tetragonal Ag2BeI4 (I-42m, no. 121) | r2SCAN+rVV10 | computed bandgap energy 2.81 eV
tetragonal CdSiP2 (cadmium silicon phosphide) (I-42d, no. 122), start: r²SCAN | G0W0 from r2SCAN | minimum direct band gap Eg (G0W0 on r2SCAN) 2.17 eV | r2SCAN-based G0W0 direct–fundamental gap difference 0.00 eV [observed: smallest direct gap = 2.75 eV (chalcopyrite, 300 K, A, B, C transitions unresolved, electroreflectance)]
shandite Co3Sn2S2 | DFT-r2SCAN | density 7.36 g/cc | energy relative to competing phases 20 meV/atom | cohesive energy per atom 4.09 eV atom⁻¹ | D(EF) 0.25 per eV per atom [observed: density = 7.25 g/cm³ (rhombohedral, 298 K, calculated from X-ray cell)]
orthorhombic Ac3SiBi2 (Cmcm, no. 63) | the learned potential PET-MAD, at its own relaxed structure and not DFT's | volume after relaxation with a machine learning potential 37.98 A^3/atom | E_f (MLIP energies, MLIP-relaxed geometries) -0.943 eV atom⁻¹ | machine-learned force field energy above the hull of competing phases at MLFF-optimised geometries 76 meV/atom
tetragonal Rb3Cu4F12 (I4mm, no. 107) | DFT-r2SCAN (remark: the magnetic order is undecided) | magnetic moment per atom 0.26 Bohr magnetons per atom
orthorhombic LiLa2NiO5 (Ima2, no. 46) | DFT-r2SCAN | maximum local magnetic moment 1.27 μB | magnetization 0.00 T | energy gain of the FM state over the most stable alternative spin configuration -77 meV per magnetic atom
monoclinic Li4CuCl5 (C2/m, no. 12) | DFT-HSE06 | computed bandgap energy 5.14 eV
RhTeBr (P2/m) | r2SCAN+rVV10 | formation energy -0.30 eV atom⁻¹
hexagonal BCl3 (boron trichloride) (P6_3/m, no. 176) | r2SCAN+D4 | density 1.88 g/cc | energy relative to competing phases -359 meV/atom [observed: BCl3 (hexagonal, P63): density = 1.8 g/cm³ (calculated from crystal structure)]
KNbSe3 (Cmc21) | DFT-r2SCAN | computed bandgap energy 0.00 eV
cubic CsK2YF6 (F-43m, no. 216) | DFT-HSE06 | computed minimum direct band gap 8.28 eV
tetragonal Mn2Pd (I4/mmm, no. 139) | DFT-PBE | formation energy -0.06 eV atom⁻¹
chalcopyrite CdGeP2 (I-42d) | DFT-r2SCAN | V/N 22.4 A^3/atom [observed: volume = 22.15 Å³/atom (diffraction)]
cubic U4Zn7Ge6 (Im-3m, no. 229) | DFT-PBE | magnetic moment per atom 0.00 Bohr magnetons per atom
rhombohedral RaPbCl6 (R-3, no. 148) | r2SCAN+rVV10 | computed minimum direct band gap 1.78 eV
cubic CaGdAu2 (Fm-3m, no. 225) | DFT-r2SCAN | magnetic moment per atom 0.00 Bohr magnetons per atom
trigonal CsHgBr3 (P3_121, no. 152) | r2SCAN+rVV10 | V/N 35.9 A^3/atom [observed: CsHgBr3 (P32): volume = 37.04 Å³/atom (296 K, diffraction)]
MgSnO2(OH)2 (P1) | r2SCAN+rVV10 | formation energy -1.91 eV atom⁻¹
monoclinic RbBa2LaTe4 (P2_1/m, no. 11) | r2SCAN+rVV10 | magnetic moment per atom 0.00 Bohr magnetons per atom
orthorhombic Co2IBr2Cl (P222_1, no. 17) | r2SCAN+U+rVV10 | maximum altermagnetic spin splitting 0.24 eV | mean altermagnetic band splitting 0.044 eV | energy of the lowest non-altermagnetic order relative to the lowest altermagnetic order 5.5 meV per magnetic atom
orthorhombic LiBi3O4I2 (Cmcm, no. 63) | r2SCAN+D4 | density 7.61 g/cc
HfNI (Pmmn) | DFT-HSE06 | computed bandgap energy 2.62 eV
Rb2MnCl6 (Fm-3m) | DFT-r2SCAN | V/N 27.0 A^3/atom [observed: volume = 26.45 Å³/atom (diffraction)]
monoclinic CsCrBr2Cl2 (C2/c, no. 15) | DFT-PBE | computed minimum direct band gap 1.62 eV